DFT results

indium trichloride (InCl3) in R-3c by hybrid DFT (HSE06) → theoretical minimum direct band gap 3.41 eV
perovskite barium metastannate, start: r²SCAN by G0W0 from r²SCAN → min. Eg^dir (G0W0, r2SCAN start) 3.43 eV, smallest vertical gap minus band gap by single-shot GW on r2SCAN orbitals 0.46 eV; vs experimental value: smallest direct gap = 3.5 eV (single crystal, onset of direct absorption, approximate, ellipsometry)
Ni31Ge6Si6 in P321 by DFT (r2SCAN) → crystallographic density Dx 8.50 g/cm^3, energy above the convex hull of competing phases 17 meV atom⁻¹
NiRuP in P-62m by DFT (r2SCAN) → magnetization M 0.3 μ_B/atom
MgO: MgO with 1 B and 2 H added, and 1 Mg removed, in charge state +1, structure 1dfc62 by our DFT code (PBEsol) → energy relative to the starting structure -1.63 eV
K2LuYO4 in P2/m by DFT-LDA → theoretical minimum direct band gap 3.64 eV
Li3Mg2SbTe2 in I-4m2 by hybrid DFT (HSE06) → theoretical minimum direct band gap 2.76 eV
Y5Th3Ru8 in Pm-3m by r²SCAN+rVV10 → V/N 20 Å3/atom
Cs2LiAlCl6 in Fm-3m by hybrid DFT (HSE06) → theoretical minimum direct band gap 5.39 eV
CeThO4 in P4/mmm by r²SCAN+rVV10 → enthalpy of formation -4.0 eV per atom
Ca2MgH2O2 in I4/mmm by r²SCAN+rVV10 → V/N 13 Å3/atom
LaAuO2 in R-3m by r²SCAN+rVV10 → crystallographic density Dx 7.97 g/cm^3, energy above the convex hull of competing phases 105 meV atom⁻¹, cohesive energy per atom 5.80 eV per atom
potassium trichloride (KCl3) in Pnma by DD-r²SCANH → theoretical energy gap 5.4 eV
fcc caesium, no spin by r²SCAN+rVV10 → V/N 118 Å3/atom; vs experimental value: Cs (Im-3m): volume = 110.45 Å³/atom (5 K, diffraction)
RaPd2P2 in I4/mmm by DFT (r2SCAN) → V/N 22 Å3/atom
3C-SiC:ClV⁺ with side Sn, back Sn and strain (%) = (−0.8, +2, 0) by our DFT code (PBE, 216 sites) → zero-field splitting parameter D 917.9 MHz, rhombic ZFS parameter 16.0 MHz, contact hyperfine parameter a for ¹³C on site C1 96.0 MHz, b(¹³C) at C1 18.6 MHz
Zr2Sn2C in R-3m by DFT (PBE) → magnetization M 0.0 μ_B/atom
D022 MoNi3 in I4/mmm by DFT (r2SCAN) → enthalpy of formation 0.0 eV per atom
PbSnP2S6 in P21 by the Bethe-Salpeter equation (on r²SCAN's bands) → BSE binding energy of the lowest singlet exciton 0.145 eV, E(first non-dark singlet) − E(S1) 27 meV, exciton singlet–triplet splitting 42.7 meV
KNaO2 in P63/mmc, H in an interstitial position by the study of a defect (r²SCAN, against HSE06's band edges) → defect formation energy E_f (EF at midgap, most favorable chemical potentials) 0.45 eV
SrCu in P63/mmc by r²SCAN+rVV10 → V/N 31 Å3/atom
stannous sulfide (SnS) in P213 by DFT (r2SCAN) → enthalpy of formation -0.4 eV per atom; vs experimental value: SnS (Pnma): formation enthalpy = -100 kJ/mol (298 K)
Al16Ga32N48 doped with carbon and strained to −0.5% by VASP (PBEsol, Makov-Payne) → (+/−) CTL depth -0.442 eV, U_eff 0.960 eV, optical ionization energy E_opt 0.815 eV
magnesium scandium sulfide (MgSc2S4) in Fd-3m by hybrid DFT (HSE06) → theoretical energy gap 2.6 eV; vs experimental value: band gap = 3.0 eV (powder, 300 K, optical)
Si: silicon with 1 N and 1 H added, and 3 Si removed, in charge state −2, structure 40558a by our DFT code (PBEsol) → energy relative to the starting structure -1.58 eV
Ba2RhTaO6 in P4/mmm by hybrid DFT (HSE06) → theoretical minimum direct band gap 2.02 eV
HfCu2P2 in P-3m1 by DFT (r2SCAN) → enthalpy of formation -0.7 eV per atom
magnesium-doped GaN containing 20 mol% AlN, with a dopant concentration of 10^15.8 cm⁻³, grown at 1250 °C and anion share 0.9 by our DFT code (r²SCAN) → acceptor ionization energy 0.236 eV
Ba2LaPt2 in P-3m1 by r²SCAN+rVV10 → V/N 37 Å3/atom
ThNiBC in P4/nmm by DFT (r2SCAN) → magnetization M 0.0 μ_B/atom
CdPbP14 in Pnma by DFT (r2SCAN) → theoretical energy gap 1.6 eV
Ag3TaS4 in I-42m by r²SCAN+rVV10 → V/N 21 Å3/atom